First-principles data

formula & space group & case & lab value & functional & remark & result \\
\hline
monoclinic ordered AlP₀.₄Sb₀.₂As₀.₄ & C2 & - & - & r2SCAN & - & average volume per atom 23.0 Å³ per atom \\
tetragonal Fe3 Ni1 Zr8 & P422 & - & - & AM05 & doubtful: it includes the strain energy of another functional's geometry & enthalpy of formation -0.20 eV per atom \\
orthorhombic Ga1 Sn1 Zn4 & Pmmm & - & - & PBEsol & - & average volume per atom 17.0 Å³ per atom \\
La2LuZr3Ga4 & C222 & - & - & PBEsol & - & average volume per atom 23.4 Å³ per atom \\
rhombohedral Ni1 Ru3 Sc2 & R3̄m & - & - & WC & - & density of states within about 0.2 eV of the Fermi energy 0.704 states/eV per atom \\
rhombohedral ordered YTe₀.₅S₀.₅ & R3m & - & - & LDA & doubtful: the average over energy may be far from the value at the Fermi level itself, and can even change the other way & density of states within about 0.2 eV of the Fermi energy 0.191 states/eV per atom \\
triclinic Cr1 Mo1 Ta4 Ti4 & P1̄ & (001)-plane biaxial strain: -2.4% & - & PET-MAD-S 1.6 (machine-learned potential) & without LO-TO splitting & ω_max(Γ) 267 1/cm \\
monoclinic Br5 In1 K2 & C2 & - & - & HSE06 & without LO-TO splitting & ω_max(Γ) 214 1/cm \\
orthorhombic Rh2 Ta1 & Cmcm & (010)-plane biaxial strain: -1.2% & - & SevenNet-l3i5 (machine-learned potential) & - & average volume per atom 15.3 Å³ per atom \\
monoclinic ordered W₀.₅Mo₀.₅Al & Pm & - & - & HSE06 & doubtful & average electron speed at the Fermi level 5.701 10⁵ m/s \\
hexagonal Si1 Ti6 Zn1 & P6̄m2 & - & - & PBEsol & - & bulk modulus K 132 GPa \\
elpasolite Cs2KAlF6 & Fm-3m & - & - & PBEsol & - & min. optical phonon freq. at Γ (imag. as negative) 68.39 1/cm; average lattice thermal conductivity at 300 K 1.146 W/mK; mean phonon thermal conductivity κph at 300 K, excluding phonon-isotope scattering 1.147 W/mK \\
orthorhombic zinc tantalate (ZnTa₂O₆) & Imm2 & - & ZnTa2O6 (Pbcn): volume 11.32 Å³/atom (diffraction) & PBEsol & - & average volume per atom 12.0 Å³ per atom \\
zinc-blende aluminium phosphide & F4̄3m & +3.6% uniaxial deformation along [111] & - & GFN1-xTB (tight binding) & - & average volume per atom 22.0 Å³ per atom \\
rhombohedral ordered Sn₀.₈₇₅Si₀.₁₂₅ & R3m & - & - & r2SCAN+SOC & - & enthalpy of formation 0.07 eV per atom \\
rhombohedral ordered In₀.₅Ga₀.₅AlO₃ & R3̄ & +0.5% uniaxial deformation along [0001] & - & r2SCAN & - & min. optical phonon freq. at Γ (imag. as negative) 123.7 1/cm; average lattice thermal conductivity at 300 K 9.296 W/mK; κL perpendicular to c at 300 K 10.24 W/mK; lattice contribution to the c-axis thermal conductivity at 300 K 7.415 W/mK; mean phonon thermal conductivity κph at 300 K, excluding phonon-isotope scattering 9.314 W/mK \\
cubic Cs2 F6 Na1 W1 & Fm3̄m & - & - & PBEsol & - & enthalpy of formation -2.37 eV per atom \\
tetragonal Ag1 Cd1 Na1 S4 Sn1 & I4̄ & same cell size and shape as NaAgZnSnS₄ & - & r2SCAN & - & total (electronic + ionic) dielectric constant 8.1 \\
Sr2PdAl2Ga & P-6m2 & - & - & r2SCAN & - & density of states within about 0.2 eV of the Fermi energy 0.628 states/eV per atom \\
rhombohedral Pb1 S2 Sn1 & R3̄m & - & - & LDA & - & min. optical phonon freq. at Γ (imag. as negative) 29.35 1/cm \\
B3AlP2Sb2 & P3m1 & - & - & r2SCAN & without LO-TO splitting & ω_max(Γ) 691 1/cm \\
GaAl2N3 & P3m1 & +2% biaxial strain in the (0001) plane, other dimensions held & GaAl2N3 (alloy, P63mc): band gap 4.87 eV (film, optical transmittance and reflectance) & DD-r2SCANH & - & computed minimum direct band gap 4.728 eV \\
monoclinic Ca1 Hf1 O7 Si2 & C2 & - & - & r2SCAN & - & min. optical phonon freq. at Γ (imag. as negative) 73.89 1/cm; average ε∞ 3.107; directionally averaged long-wavelength refractive index 1.763 \\
orthorhombic gallium orthotantalate (GaTaO₄) & Cmmm & +2% uniaxial deformation along [100] & - & PBEsol & without LO-TO splitting & ω_max(Γ) 787 1/cm \\
monoclinic Ag1 Br3 I1 K3 & Cm & - & - & r2SCAN+SOC & - & enthalpy of formation -1.60 eV per atom \\
trigonal In2 N6 Sc3 Y1 & P3̄m1 & - & - & r2SCAN & - & average volume per atom 12.3 Å³ per atom \\
TaFe2Rh & I4/mmm & - & - & PBEsol & - & crystallographic density Dx 12.34 g/cm^3; average nearest-neighbor distance 2.597 angstrom; unit-cell edge length a 3.673 angstrom; cell parameter along the c axis 7.892 angstrom; mean Ta-site bond distance (CN = 12) 2.663 angstrom \\
rhombohedral ordered InP₀.₂₅Sb₀.₇₅ & R3m & (0001)-plane biaxial strain: -3% & - & PET-OMAD-S (machine-learned potential) & - & average volume per atom 30.9 Å³ per atom \\
cubic zinc fluorotitanate (ZnTiF₆) & Fm3̄m & (001)-plane biaxial strain: -1.5% & - & PBEsol & - & total (electronic + ionic) dielectric constant 8.7 \\
tetragonal ordered ThNI₀.₇₅Br₀.₂₅ & I4mm & - & - & r2SCAN+SOC & - & effective mass of electrons 0.83 m0 \\
rhombohedral Ge1 Si13 & R3m & - & - & PBEsol & - & directionally averaged hole effective mass (harmonic mean) 0.215 m0; VRH shear modulus G 60.89 GPa; Young's modulus E in the Hill approximation 149.7 GPa; C11 180.7 GPa; C12 52.35 GPa \\
tetragonal Bi2 Br1 La1 O4 & P4/mmm & - & - & PBE0-1/3+SOC & - & computed bandgap energy 3.05 eV \\